tetragonal SrCu<sub>2</sub>O<sub>2</sub> (I4<sub>1</sub>/amd, tetragonal), +1% biaxial strain in the (100) plane
functional: HLE16
electron effective mass m*: 0.80 m₀

SrLaCuS3 (Cmcm), +0.8% uniaxial strain along [010]
functional: DFT-PBEsol
strain energy: 0.193 meV per atom
axial stress under uniaxial loading (tensile positive): 0.405 GPa

monoclinic MnSnS<sub>3</sub> (P2<sub>1</sub>/m, monoclinic), spins alternating (010) planes
functional: hybrid DFT (HSE06)
calculated direct band gap: 0.359 eV
maximum site-projected spin moment: 4.280 μ_B

tetragonal Mn<sub>4</sub>NiAl<sub>5</sub> (P4/mmm, tetragonal)
functional: LAK
electronic density of states near the Fermi level (within about 0.2 eV): 0.515 states/eV per atom
spin polarisation near the Fermi level: -14.71 %
maximum site-projected spin moment: 3.033 μ_B

trigonal Sr<sub>3</sub>PbSn<sub>2</sub>O<sub>9</sub> (P-3m1, trigonal), on the lattice of Ba3PbSn2O9
functional: hybrid DFT (HSE06)
calculated direct band gap: 1.658 eV

MgCdRh8Zn4Sn2 (I4/mmm), on the lattice of MgCdRh8Zn4Ge2
functional: DFT (r2SCAN)
single-crystal elastic constant C33: 301.1 GPa
single-crystal elastic constant C44: 121.0 GPa
Poisson's ratio ν<sub>H</sub> in the Hill approximation: 0.320
polycrystalline longitudinal sound velocity: 5.697 km/s
polycrystalline shear wave velocity: 2.929 km/s
Debye temperature derived from elastic moduli: 406.4 K

BaYLiSe3 (P21/m)
functional: GW (G0W0@PBE)
calculated bandgap: 2.6 eV

SrMnSb2 (P4/nmm), +0.75% biaxial strain in the (001) plane
functional: hybrid DFT (HSE06)
maximum site-projected spin moment: 4.456 μ_B
measured: unstrained SrMnSb2 (orthorhombic Pnma): ordered moment 4 μB (single crystal, for Mn, 80 K, single-crystal neutron diffraction)

GeSe (P63/mmc)
functional: OFR2
atomic volume: 22 A^3/atom
measured: GeSe (Pnma): volume 22.57 Å³/atom (diffraction)

orthorhombic S1 Se1 Sn4 Te2 (Cmmm), pressurized to 1 GPa
functional: PET-MAD-S 1.6 (machine-learned potential)
atomic volume: 29 A^3/atom

double perovskite NaLa<sub>2</sub>TaO<sub>6</sub>, -1.5% biaxial strain in the (001) plane
functional: hybrid DFT (HSE06)
calculated bandgap: 5.8 eV

orthorhombic In<sub>7</sub>AlP<sub>8</sub> (Amm2, orthorhombic)
functional: DFT-PBEsol
electron effective mass m*: 0.07 m₀

cubic NbPt<sub>3</sub> (Pm-3m, cubic)
functional: PET-OMat-S (machine-learned potential)
B<sub>0</sub>: 247 GPa

cubic BiRuO<sub>3</sub> (Pm-3m, cubic)
functional: revTPSS
electronic density of states near the Fermi level (within about 0.2 eV): 0.651 states/eV per atom
spin polarisation near the Fermi level: -55.77 %
maximum site-projected spin moment: 0.766 μ_B

tetragonal ScB<sub>4</sub>N<sub>5</sub> (I-4, tetragonal)
functional: hybrid DFT (HSE06)
E<sub>f</sub>: -1.0 eV/atom

trigonal PdNi<sub>3</sub>Au<sub>3</sub>In<sub>3</sub> (P3m1, trigonal), -2.4% biaxial strain in the (0001) plane
functional: WC
electronic density of states near the Fermi level (within about 0.2 eV): 0.509 states/eV per atom

rhombohedral PdAlSn (R3m, rhombohedral)
functional: PET-OMat-S (machine-learned potential)
wavenumber of the lowest-lying optical phonon at the Brillouin zone centre (negative if imaginary): 75.84 1/cm

trigonal Ge<sub>5</sub>SnS<sub>5</sub>Se (P3m1, trigonal), -4.5% biaxial strain in the (10-10) plane
functional: DFT-PBEsol
lattice parameter c: 18.47 angstrom

triclinic Pb<sub>2</sub>Sn<sub>2</sub>HgTe<sub>5</sub> (P1, triclinic)
functional: PET-OMAD-S (machine-learned potential)
atomic volume: 31 A^3/atom

hexagonal Hf<sub>2</sub>Ti<sub>2</sub>Al<sub>3</sub> (P6/mmm, hexagonal), +1.5% uniaxial strain along [1-100]
functional: SevenNet-l3i5 (machine-learned potential)
atomic volume: 18 A^3/atom

triclinic Mg<sub>2</sub>Zn<sub>3</sub>Te<sub>2</sub>O<sub>3</sub> (P1, triclinic)
functional: hybrid DFT (HSE06)
calculated direct band gap: 1.709 eV
reciprocal of the direction-averaged inverse hole effective mass: 1.137 m₀

trigonal RbCrSe<sub>2</sub>O<sub>8</sub> (P-3, trigonal), on the lattice of RbCrS2O8
functional: vdW-DF2
maximum site-projected spin moment: 2.701 μ_B

trigonal InSiS<sub>3</sub> (P-31m, trigonal)
functional: MACE-MPA-0+D3(BJ) (machine-learned potential)
atomic volume: 22 A^3/atom

monoclinic Pb<sub>5</sub>SO<sub>8</sub> (P2<sub>1</sub>/c, monoclinic)
functional: DFT-PBEsol
shortest S nearest-neighbour distance: 1.491 angstrom
distance from sulfur to the furthest atom in its first coordination sphere: 1.499 angstrom